Computed values

Task: estimate the MEAM (force field) result for MnFe2Co3 in P4/mmm.
Answer: elastic stiffness c44 133.2 GPa, Poisson's ratio (Voigt–Reuss–Hill average) 0.350, vL (polycrystal) 5.931 km/s, transverse acoustic velocity vT in polycrystalline form 2.849 km/s and ΘD (elastic) 421.8 K

Task: estimate the evGW0@r2SCAN result for neutral antisite gallium on the copper sublattice (site 2 of 2) in ordered CuGa0.5Al0.5O2 in Pmma (cell size N_atoms = 32).
Answer: calculated maximum bandgap in the neighbourhood of the Fermi energy 0.930 eV and calculated energy gap between occupied and unoccupied states 0.930 eV
Experimentally, undoped CuGa0.5Al0.5O2 (alloy, R-3m) has a band gap of 2.84 eV (optical absorption).

Q: What does PBEsol+DMFT give for the (110) surface of NbFe2In in Fm-3m (4.3 Å film)?
A: The largest long-lived d-shell local moment in the paramagnetic state is 1.282 Bohr magnetons, the largest instantaneous d-shell magnetic moment is 2.151 Bohr magnetons and the effective mass enhancement is 2.698.

Task: estimate the PBEsol result for the Fe2Pt2Ni3 (001) surface in I4/mmm (film thickness 12.4 Å).
Answer: magnetization M 1.21 μB per atom

Task: estimate the PBEsol result for a (001) film of Cr2Rh5 (about 10 Å thick ({11-23} on the underlying hexagonal axes), with Ni for the outermost Rh).
Answer: workfunction 4.53 eV

Q: What does r²SCAN give for Ba substituting for Rb (6-fold site) in Rb3RhH6 in Fm-3m (1 in 12) (remark: doubtful)?
A: The total spin moment ms of the cell is 1 Bohr magnetons.

Task: estimate the PBEsol result for a neutral cobalt vacancy (next to 5 Co, 3 Ge and 3 Si) in Co7Ge2Si2 in P-6m2 (cell size N_atoms = 33).
Answer: density of states N(E) averaged over approximately EF ± 0.4 eV 1.087 states/eV per atom, spin polarisation of the electronic states near the Fermi level -17.10 % and largest on-site spin moment 1.190 Bohr magnetons

Task: estimate the BEEF-vdW result for the Sn5S6 (010) surface in C2/m (film thickness 16.9 Å).
Answer: surface energy σ 0.48 J/m2

Q: What does BEEF-vdW give for the Pt2NiIn4 (10-11) surface in R-3m (film thickness 7.2 Å)?
A: The workfunction is 4.34 eV.

Task: estimate the rev-vdW-DF2 result for cubic Y2O3 in Ia-3.
Answer: calculated maximum bandgap in the neighbourhood of the Fermi energy 4.071 eV and calculated energy gap between occupied and unoccupied states 4.071 eV
In the lab, it shows a band gap of 5.6 eV (approximate value).

Q: What does r2SCAN+rVV10 give for Ba2RhNi in R3m?
A: The magnetization M is 0.16 μB per atom.

Task: estimate the MGGAC result for a (110) film of PbZrF6 (about 9 Å thick, with Br for the outermost F).
Answer: E_vac − E_CBM 3.63 eV